Lattice constant a, by material and method

PaN (Fm-3m). Calculations give 4.946 Å with r²SCAN. In the lab it is 5.047 Å (NaCl type) and 5.05 Å.

Gd2CoAl4Si2 (I4/mmm). Calculations give 4.069 Å with GGA-PBEsol. Experiment gives 4.11 Å (295 K, powder X-ray diffraction).

RbCoCl3 (P63/mmc). Calculations give 6.921 Å with GGA-PBEsol. In the lab it is 6.999 Å (hexagonal, CsNiCl3 type, single crystal, single-crystal X-ray diffraction).

NaYbSe2 (R-3m). Calculations give 4.02 Å with GGA-PBEsol and 4.079 Å with GGA-PBE. In the lab it is 4.054 Å (phase I, rhombohedral, hexagonal axes, powder, synchrotron XRD).

defect chalcopyrite ZnGa2Te4 (I-4). Calculations give 6.015 Å with r²SCAN, 6.066 Å with GGA-PBE and 5.93 Å with GGA-PBEsol. In the lab it is 5.937 Å (defect chalcopyrite, 298 K, structure assignment uncertain).

C15 Mg2Pr. Calculations give 8.733 Å with GGA-PBE. Measurements give 8.689 Å (Cu2Mg type), 8.688 Å (4 K, neutron powder diffraction), 8.696 Å (Cu2Mg type) and 8.696 Å.

cubic NO2 (Im-3). Calculations give 7.609 Å with r²SCAN+D3(BJ). In the lab it is 7.694 Å (single crystal, 20 K, single-crystal neutron diffraction).

Rb4PbBr6 (R-3c). Calculations give 13.53 Å with HSE and 13.39 Å with r²SCAN. Experiment gives 13.329 Å (diffraction).

Al7Te10 (R32). Calculations give 14.82 Å with GGA-PBE and 14.41 Å with GGA-PBEsol. Experiment gives 14.395 Å (crystal structure determination).

A15 Nb3Ir. Calculations give 5.164 Å with GGA-PBE, 5.099 Å with HSEsol, 5.13 Å with HSE, 5.11 Å with GGA-PBEsol and 5.081 Å with LDA. In the lab it is 5.131 Å (diffraction).

MgAuGa (P-62m). Calculations give 7.385 Å with GGA-PBEsol and 7.356 Å with r²SCAN. Measurements give 7.368 Å (296 K, X-ray diffraction).

TlAlF4 (P4/mmm). Calculations give 3.638 Å with r²SCAN, 3.646 Å with GGA-PBEsol and 3.665 Å with HSE. Experiment gives 3.61 Å (KAlF4 type).

BGO (Bi4Ge3O12). Calculations give 10.49 Å with r²SCAN+D4, 10.7 Å with GGA-PBE, 10.36 Å with LDA, 10.6 Å with PBE0 and 10.54 Å with r²SCAN. Experiment gives 10.513 Å (X-ray diffraction), 10.527 Å (eulytite type) and 10.497 Å (diffraction).

Hg2Zn2OF6 (Fd-3m). Calculations give 10.43 Å with r²SCAN. In the lab it is 10.333 Å (pyrochlore).

rock-salt TiC (Fm-3m). Calculations give 4.333 Å with r²SCAN, 4.304 Å with PBE0, 4.303 Å with HSE, 4.293 Å with GGA-PBEsol and 4.334 Å with GGA-PBE. Experiment gives 4.328 Å (rock-salt (B1), diffraction database reference), 4.33 Å (NaCl type, powder, ball-milled 5 h, nominal composition Ti55C45, XRD) and 4.324 Å (powder, X-ray diffraction).

Mo2N (I41/amd). Calculations give 4.257 Å with r²SCAN, 4.252 Å with GGA-PBE, 4.221 Å with PBE0, 4.18 Å with HSEsol and 4.216 Å with GGA-PBEsol. In the lab it is 4.21 Å (tetragonal) and 4.2 Å (diffraction).